First-principles data

Si2GeSn (R3m) was studied in PBEsol, where its atomic volume equals 24.1 Å³/atom.

cubic Li₂AgAl (Fm-3m, #225) was studied in PBEsol, where its atomic volume equals 14.9 Å³/atom. As measured, Li2AgAl (F-43m) has a volume of 16.00 Å³/atom (diffraction).

tetragonal PrCo₄In₈ (I4/mmm, #139) was studied in PBE, where its atomic volume equals 19.3 Å³/atom.

orthorhombic PtPdSi₂ (Pmn2₁, #31) ((010) plane strained biaxially by +2%) was studied in PET-OMAD-S (machine-learned potential), where its atomic volume equals 15.0 Å³/atom.

cubic lithium bismuthide (Fm-3m, #225) (under 2 GPa) was studied in PBEsol, where its atomic volume equals 17.3 Å³/atom.

Within LDA, trigonal BAl₅N₅P (P3m1, #156) (+2.4% uniaxial deformation along [0001]) is found to have an atomic volume of 10.7 Å³/atom.

Co4GeSi3 (P21) (+3.6% uniaxial strain along [010]) was studied in PBEsol, where its atomic volume equals 11.7 Å³/atom.

trigonal Pt₂SnTe₆ (P-3m1, #164) was studied in PBE+D3(BJ), where its atomic volume equals 26.0 Å³/atom.

Within MACE-MPA-0 (machine-learned potential), tetragonal KBiPb₂O₆ (I-42m, #121) is found to have an atomic volume of 15.3 Å³/atom.

AgNS2 (Imm2) (at 4 GPa) was studied in PBE+D3(BJ), where its atomic volume equals 15.7 Å³/atom.

monoclinic scandium aluminate (C2/m, #12) was studied in MACE-MPA-0 (machine-learned potential), where its atomic volume equals 10.6 Å³/atom. In the lab, ScAlO3 (Pnma) shows a volume of 9.30 Å³/atom (293 K, diffraction).

tetragonal LaRu₂P₂ (I4/mmm, #139) ((110) plane strained biaxially by -2.4%) was studied in r²SCAN, where its atomic volume equals 17.1 Å³/atom.